Task: estimate the r2SCAN result for BaAg2Ge2 (I4/mmm).
Answer: lattice constant a 4.630 Å and lattice constant c 10.72 Å
Measurements on it find a = 4.58, c = 10.69 Å (ThCr2Si2 type).

Q: What does r2SCAN give for a Ni_Pd center in monoclinic Y3Ir2Pd (#12) (1 in 4)?
A: The lattice constant a is 4.902 Å, the lattice constant b is 14.71 Å, the lattice constant c is 3.363 Å, the mean distance from the doped site to its 14 nearest neighbours is 3.161 Å and the change in volume per atom is -0.764 %.

Task: estimate the r2SCAN result for a Tl_Al center in chalcopyrite copper aluminum diselenide (1 in 10).
Answer: lattice constant a 5.620 Å, lattice constant c 11.14 Å, mean distance from the doped site to its 4 nearest neighbours 2.667 Å and change in volume per atom 1.806 %

Q: What does r2SCAN give for InAlP2 (Cm)?
A: The lattice constant a is 17.55 Å, the lattice constant b is 4.018 Å and the lattice constant c is 8.038 Å.

Task: estimate the PBEsol result for a (100) thin film of MgAgCu2 (about 10 Å thick ({110} on the underlying tetragonal axes)).
Answer: lattice constant a 3.848 Å, lattice constant b 7.681 Å, mean distance to the nearest neighbour 2.627 Å and height between the outermost atoms 8.001 Å

Q: What does r2SCAN give for trigonal ZrRh3Zn2 (#164)?
A: The lattice constant a is 4.369 Å, the lattice constant c is 10.65 Å, the density is 10.01 g/cm³, the mean distance to the nearest neighbour is 2.606 Å and the shortest distance between two atoms is 2.562 Å.

Q: What does PBEsol give for a Pb_Ta center in tetragonal TaMnIr2 (#123) (1 in 8)?
A: The lattice constant a is 3.895 Å, the lattice constant c is 3.774 Å, the mean distance from the doped site to its 12 nearest neighbours is 2.789 Å and the change in volume per atom is 1.457 %.

Q: What does r2SCAN+D3(BJ) give for an As_Te center (site 2 of 5) in rhombohedral Sb4SeTe5 (#160) (6.67% As)?
A: The lattice constant a is 4.215 Å, the lattice constant c is 60.32 Å, the mean distance from the doped site to its 3 nearest neighbours is 2.738 Å and the change in volume per atom is -2.217 %.

Q: What does r2SCAN+D3(BJ) give for FeOCl-type zirconium nitride chloride?
A: The lattice constant a is 3.536 Å, the lattice constant b is 4.117 Å, the lattice constant c is 8.100 Å, the density is 3.963 g/cm³, the mean distance to the nearest neighbour is 2.297 Å and the mean spacing of the layers is 8.100 Å.

Q: What does r2SCAN+D3(BJ) give for trigonal InSb4Te7 (#164)?
A: The lattice constant a is 4.287 Å and the lattice constant c is 24.07 Å.

Q: What does PBEsol give for a Ru_Co center in trigonal CoAu2AgIn (#156) (1 in 6)?
A: The lattice constant a is 4.348 Å, the lattice constant c is 5.525 Å, the mean distance from the doped site to its 11 nearest neighbours is 2.783 Å and the change in volume per atom is 0.831 %.

Task: estimate the PBEsol result for tetragonal Hf5Te4 (#87).
Answer: lattice constant a 10.62 Å and lattice constant c 3.726 Å

Q: What does r2SCAN give for a Se_Cd center in orthorhombic cadmium stannate (1 in 8)?
A: The lattice constant a is 5.641 Å, the lattice constant b is 10.11 Å, the lattice constant c is 3.195 Å, the mean distance from the doped site to its 6 nearest neighbours is 2.443 Å and the change in volume per atom is 2.535 %.

Task: estimate the r2SCAN result for a Bi_Cu center in monoclinic Cu2SnTe3 (#8) (1 in 10).
Answer: lattice constant a 7.701 Å, lattice constant b 13.06 Å, lattice constant c 4.423 Å, mean distance from the doped site to its 4 nearest neighbours 3.041 Å and change in volume per atom 4.573 %

Task: estimate the r2SCAN result for a Bi_Mg center in tetragonal Rb3MgH5 (#140) (1 in 4).
Answer: lattice constant a 7.979 Å, lattice constant c 12.52 Å, mean distance from the doped site to its 4 nearest neighbours 2.135 Å and change in volume per atom 4.181 %

Task: estimate the HSE06 result for a Br_F center in a sheet of CuF3 (copper(III) fluoride) (1 in 24).
Answer: lattice constant a 5.066 Å, height between the outermost atoms 2.829 Å, mean distance from the doped site to its 2 nearest neighbours 2.450 Å and change in area per atom 1.963 %

Q: What does PBEsol give for orthorhombic Nb13Au3 (#47)?
A: The lattice constant a is 5.190 Å, the lattice constant b is 5.192 Å and the lattice constant c is 10.37 Å.

Q: What does r2SCAN give for a Ni_Cu center (next to 6 Ag and 6 Cu) in rhombohedral Ag3Cu2Al2 (#160) (1 in 8)?
A: The lattice constant a is 2.827 Å, the lattice constant c is 45.83 Å, the mean distance from the doped site to its 12 nearest neighbours is 2.761 Å and the change in volume per atom is -0.355 %.

Task: estimate the r2SCAN result for Mn substituting for Cu in NbMo4Pt2Cu (P-4m2) (1 in 4).
Answer: lattice constant a 4.953 Å, lattice constant c 5.022 Å, mean distance from the doped site to its 14 nearest neighbours 2.875 Å and change in volume per atom 0.245 %

Task: estimate the r2SCAN+rVV10 result for monoclinic As2Se3 (arsenic selenide) (#12).
Answer: lattice constant a 13.69 Å, lattice constant b 3.733 Å and lattice constant c 9.494 Å
Measurements on it find a = 13.37, b = 3.73, c = 9.31 Å (powder, diffraction, on the paper's own axes).

Task: estimate the r2SCAN result for a Bi_Sn center in tetragonal NbMoSn4 (#140) (1 in 16).
Answer: lattice constant a 6.843 Å, lattice constant c 11.26 Å, mean distance from the doped site to its 13 nearest neighbours 3.298 Å and change in volume per atom 0.646 %

Q: What does r2SCAN give for cubic YZrMo4 (#216)?
A: The lattice constant a is 7.690 Å.

Q: What does HSE06 give for cubic Cs2PoI6 (#225)?
A: The lattice constant a is 12.09 Å, the density is 4.642 g/cm³, the mean distance to the nearest neighbour is 3.278 Å and the shortest distance between two atoms is 2.992 Å.
Experiment gives Cs2PoI6 (Fm-3m) a = 11.79 Å (diffraction).

Q: What does HSE06 give for CaGeO3 (C2/c)?
A: The lattice constant a is 10.36 Å, the lattice constant b is 9.736 Å, the lattice constant c is 5.479 Å, the density is 3.948 g/cm³, the mean distance to the nearest neighbour is 1.844 Å and the β of the conventional cell is 101.9 °.
When CaGeO3 (perovskite, Pnma) is measured, the density is 5.17 g/cm³.